How well do first-principles methods describe norsethite BaMgC2O6 (R-3c)?

Lattice constant c
- calculated, PBE: 34.37 Å
- experiment: 33.581 Å (single crystal, 293 K, single-crystal X-ray diffraction)